GGA-PBEsol gives BaPaP2 (R-3m) a net spin moment of 0.0 μB per atom.

r2SCAN+rVV10 predicts that Rb3LuF6 (I4/mmm) has a min. optical phonon freq. (Γ point) of -131 cm-1 and a max. Gamma-point phonon frequency (incl. LO/TO splitting) of 528 cm-1.

DD-r2SCANH with spin-orbit coupling predicts that α-TiNBr (Pmmn) has an offset of the lowest direct gap above the band gap computed with DD-r²SCANH of 0.00 eV.

Boltzmann equation in PET-MAD, on a structure that the potential relaxed and DFT didn't predicts that Cs2Cu2TiSe4 (P4_2/mcm) (temperature: 300) has a fractional contribution of the wave-like channel to κph at T = 300 K from the BTE using a machine-learning potential (MLP) of 10 %, a MLIP-BTE ratio of four-phonon to total scattering for heat-conducting modes at T = 300 K of 18 % and a Λ50 at 300 K (phonon BTE, MLIP) of 14.7 nm.

r2SCAN+rVV10 predicts that Pb9As4S15 (R3m) has a calculated direct band gap of 1.87 eV. In the lab, it shows a band gap of 1.6 eV (gratonite).

r2SCAN+rVV10 predicts that MgTe (F-43m) has a cell volume per atom of 33 Å^3/atom. When MgTe (P63mc) is measured, the volume is 33.00 Å³/atom (diffraction).

HSE gives NaMn2SbS (P4mm) a calculated energy gap of 1.3 eV.

r²SCAN predicts that MgBe2P2 (P-3m1) has a ρ_calc of 2.42 g/cm³, an energy relative to competing phases of -80 meV per atom and an atomization energy per atom of 3.80 eV/atom.

r2SCAN+rVV10 gives Hg2CdTe2I2 (I2_12_12_1) a ρ_calc of 6.79 g/cm³, an energy relative to competing phases of 4 meV per atom and an atomization energy per atom of 1.93 eV/atom.

LDA against the same structure predicts that Li4MoO5 (P-1) (compare: structure) has a LDA energy relative to the lower-energy structure reported for its trial of -11 meV per atom.

rev-vdW-DF2 gives IBrCl (P21/c) a net spin moment of 0.0 μB per atom.

phonons alone in r2SCAN, at 300 K predicts that La3GaN (R-3c) has a r2SCAN electron mean free path at 300 K of 3.8 nm.

r²SCAN predicts that KCuThTeS2 (Cmcm) has a heat of formation of -1.5 eV/atom.

r²SCAN predicts that PbCl2-type ZrSb2 has an integrated solar absorptance A_sol of an optically flat surface of 47 %, a localised surface plasmon Q factor (−ε1/ε2) for 633 nm light of 0.00 and a reflectance at 633 nm of 51 %.

HSE predicts that rhombohedral LiNbO3 (R3c) has a cell volume per atom of 11 Å^3/atom. In experiments on it, the volume is 10.62 Å³/atom (300 K, diffraction).

HSE predicts that MgZn2As2 (P-3m1) (remark: without LO-TO splitting) has a maximum zone-center phonon frequency (no LO-TO splitting) of 240 cm-1.

vdW-DF-cx predicts that Tl2Sn2Te3 (R-3m) has a net spin moment of 0.0 μB per atom.

r2SCAN+D4 predicts that ScSbO3 (R-3) has a static dielectric constant of 10.

r²SCAN gives NbVB4 (P6/mmm) a room-temperature resistivity of 10 uOhm cm.

HSE06+D3 predicts that C4H7N5 (Cm) has a net spin moment of 0.0 μB per atom.

r2SCAN, averaged at 300 K gives Ga3BO6 (Pna2_1) an avg. mh* of 4.92 m0.

r²SCAN predicts that CsPbClF2 (P4mm) has a heat of formation of -2.4 eV/atom.

Boltzmann equation in PET-OMAD, on a structure that the potential relaxed and DFT didn't predicts that RbPdTlAs2 (Cmcm) (temperature: 300) has an average κL at 300 K (MLIP, BTE) of 0.40 W/(m·K), a BTE-calculated κ_latt in the direction of easiest heat flow at 300 K (ML interatomic potential) of 0.51 W/(m·K), a lowest directional lattice thermal conductivity at 300 K from the Boltzmann transport equation with a machine-learning interatomic potential of 0.35 W/(m·K), a MLIP-based Boltzmann-transport lattice thermal conductivity anisotropy (highest/lowest direction) at 300 K of 1.48, an average isotopically pure lattice thermal conductivity at 300 K (BTE, machine-learning potential) of 0.40 W/(m·K) and an average phonon linewidth-to-frequency ratio at 300 K from the Boltzmann transport equation with a machine-learned interatomic potential of 7.1 %.

isotropic Eliashberg theory in PBEsol predicts that BaCuP (P63/mmc) has a superconducting critical temperature Tc from the isotropic Eliashberg equations of 0.0 K.

r²SCAN predicts that NaSrNiGa (Cmcm) has a spectrally averaged (700–1350 nm) volume-normalised absorption of a small nanosphere in water of 8.9 μm² per μm³ and a spectrally averaged (400–700 nm) volume-normalised absorption of a small nanosphere in water of 48.9 μm² per μm³.

r2SCAN+rVV10 gives NiTi2Te4 (C2/m) a heat of formation of -0.7 eV/atom.

r2SCAN+rVV10 predicts that ordered Cs0.5Na0.5H (P4/nmm) has a heat of formation of -0.3 eV/atom.

r2SCAN+rVV10 gives KIn2PS2 (P-4m2) a heat of formation of -0.9 eV/atom.

linear response in PBEsol gives CaRuSi (P4/nmm) a dimensionless e-ph coupling constant of 0.20.

r2SCAN+rVV10 predicts that Rb3(NO2)I2 (P1) has a cell volume per atom of 34 Å^3/atom.

r2SCAN+rVV10 gives CaMn2Sb2 (P-3m1) a heat of formation of -0.6 eV/atom.

GGA-PBEsol gives Hf2V3Os (R-3m) a logarithmic average phonon frequency ω_log of 17.5 meV and a λep⟨(ħω)²⟩ of 116 meV².